Calculated properties

With PBE+D3(BJ), we obtain for SnP₂S₆ (space group No. 146) a unit-cell parameter a of 5.987 Å, a lattice constant c of 19.15 Å, a crystal density of 3.126 g/cm³, a ⟨d_NN⟩ of 2.094 Å and a mean layer spacing of 6.384 Å. When it is measured, a = 5.999, c = 19.424 Å (layered rhombohedral R3, hexagonal setting). With PBE+D3(BJ), we obtain for the point defect Pb_Ga in beta-gallium monosulfide (space group No. 194) (1-in-16 doping, with +1% equibiaxial strain parallel to (0001)) a unit-cell parameter a of 3.642 Å, a lattice constant c of 15.54 Å, a mean dopant–neighbour distance over the 4 closest atoms of 2.668 Å and a relative change in volume per atom of 0.903 %. Calculations on a free-standing 2D crystal of ordered GaSe₀.₇₅S₀.₂₅ with r2SCAN yield a unit-cell parameter a of 3.723 Å, a unit-cell edge length b of 6.446 Å and a thickness t measured between outermost atomic centres of 4.796 Å. With rev-vdW-DF2, we obtain for TiMoTe₄ (space group No. 12) a unit-cell parameter a of 28.13 Å, a unit-cell edge length b of 3.607 Å, a lattice constant c of 6.352 Å, a crystal density of 6.915 g/cm³, a ⟨d_NN⟩ of 2.750 Å and a lattice angle β of the conventional cell of 102.8 degrees.